Calculated properties

formula & space group & system & functional & result & expt. \\
\hline
CeMgF6 & Fm-3m & - & r2SCAN meta-GGA & density 3.24 g/cm³; energy above competing phases 40 meV/atom; cohesive energy 5.26 eV/atom & - \\
monoclinic RuReO$_{4}$ & P2/c & - & r2SCAN meta-GGA & density 9.39 g/cm³; energy above competing phases 63 meV/atom; cohesive energy 5.61 eV/atom; states at Fermi level 0.22 per eV per atom & - \\
YCuZnSi2 & I-4m2 & - & DFT (PBE) & shear modulus 48 GPa; Young's modulus 125 GPa & - \\
Th2Pt3Si & P-1 & - & r2SCAN meta-GGA & computed band gap 0.00 eV & - \\
CeFe3Al2 & Cmmm & - & r2SCAN meta-GGA & largest atomic moment 2.67 μB; magnetisation 0.75 T; size of the spin polarisation at Fermi level 28 % & - \\
monoclinic Rb$_{2}$HgPdF$_{6}$ & P2$_{1}$/c & transition: Néel & r²SCAN fit to orders & Curie-Weiss temperature by the fit to orders -296 K; magnon bandwidth by the fit to orders 57 meV; magnon speed by the fit to orders 38.1 km/s & - \\
InTaS3I & P-1 & - & r²SCAN+rVV10 & formation energy -0.81 eV per atom & - \\
hexagonal GaBS$_{3}$ & P6$_{1}$ & - & HSEsol & magnetic moment 0.00 μB per atom & - \\
LaB$_{3}$C$_{3}$ clathrate & - & - & DFT (PBE) & volume 8.4 Å³ per atom & - \\
FeVMoO7 & R-3 & - & r²SCAN+U & largest atomic moment 3.93 μB; magnetisation 0.00 T; lead of parallel spins over the best other order -7 meV per magnetic atom & FeVMoO7 (P-1): ordered moment = 4 μB (for Fe, at 4 K, by neutron diffraction) \\
rhombohedral Lu$_{2}$Fe$_{17}$ & R$\bar{3}$m & - & r2SCAN meta-GGA & volume that the moments add 16.38 %; magnetic deformation 3.07 % & - \\
LiV2S4 & C2/m & - & r2SCAN meta-GGA & lowest optical vibration at Γ 152 cm⁻¹; highest vibration at Γ, without the longitudinal shift 415 cm⁻¹ & - \\
orthorhombic Cs$_{2}$HgSn & Cmcm & - & r2SCAN meta-GGA & energy above competing phases -15 meV/atom & - \\
PbGeO3 & Pm-3m & - & HSE06 hybrid DFT & computed least direct gap 3.10 eV; density 9.67 g/cm³; energy above competing phases 224 meV/atom & PbGeO3 (phase not stated): density = 6.54 g/cm³ (single crystal) \\
cubic HfTaMn$_{4}$ & F$\bar{4}$3m & - & r2SCAN meta-GGA & magnetic moment 0.00 μB per atom & - \\
monoclinic BaPbBr$_{4}$ & P2$_{1}$/m & - & HSE06 hybrid DFT & computed band gap 4.02 eV & - \\